DFT results

Calculations on titanium monoarsenide in P6<sub>3</sub>/mmc with r2SCAN meta-GGA yield an average volume per atom of 17.3 Å3/atom. With LAK, we obtain for MgCa<sub>2</sub>Se<sub>3</sub> in Immm an average volume per atom of 24.7 Å3/atom. Calculations on AlCo<sub>3</sub>Y<sub>2</sub> in R-3m with HSE06 hybrid DFT yield an average volume per atom of 15.6 Å3/atom. Measurements on unstrained PdSeO3 (P21/m) find a volume of 15.14 Å³/atom (193 K, diffraction). With rVV10, we obtain for palladium(II) selenite in P2<sub>1</sub>/m (-0.8% isotropic strain within the (001) plane) an average volume per atom of 15.4 Å3/atom. With EAM (force field), we obtain for TiNiPd2 in P4/mmm an average volume per atom of 14.8 Å3/atom. With MS-B86bl, we obtain for Mg<sub>3</sub>Ca in Fm-3m an average volume per atom of 27.1 Å3/atom. Calculations on TiZrGe<sub>2</sub>O<sub>8</sub> in Immm (2.5 GPa) with rigid-ion Morse (force field) yield an average volume per atom of 10.4 Å3/atom. Calculations on PbSrS<sub>2</sub> in R-3m with DFT (PBEsol) yield an average volume per atom of 26.4 Å3/atom. With HSE06+D3(BJ), we obtain for SnHf<sub>2</sub>S<sub>3</sub>Se<sub>3</sub> in P3m1 (+3% isotropic strain within the (0001) plane) an average volume per atom of 23.4 Å3/atom. With MACE-MPA-0+D3(BJ) (machine-learned potential), we obtain for arsenic sulfoiodide in P2<sub>1</sub>/m an average volume per atom of 28.4 Å3/atom. Calculations on SrBaO<sub>2</sub> in P4/mmm with r2SCAN meta-GGA yield an average volume per atom of 19.4 Å3/atom. With r2SCAN meta-GGA, we obtain for AlIr in P3m1 an average volume per atom of 14.3 Å3/atom. In experiments on unstrained CaWO4 (I41/a), the volume is 13.02 Å³/atom (298 K, diffraction). With DFT (PBEsol), we obtain for scheelite calcium wolframate (+1.5% [001] uniaxial strain) an average volume per atom of 12.9 Å3/atom. With PET-OMat-S (machine-learned potential), we obtain for Ga<sub>2</sub>Rh<sub>3</sub>Sr in P6/mmm an average volume per atom of 18.1 Å3/atom. With HSE06 hybrid DFT, we obtain for Sn<sub>2</sub>Zn<sub>2</sub>As<sub>3</sub>Sb in C2 (-1.6% isotropic strain within the (001) plane) an average volume per atom of 26.4 Å3/atom. In experiments on SnNiSc (Pnma), the volume is 18.03 Å³/atom (diffraction). Calculations on SnNiSc in P6<sub>3</sub>mc with PET-OMat-S (machine-learned potential) yield an average volume per atom of 18.4 Å3/atom.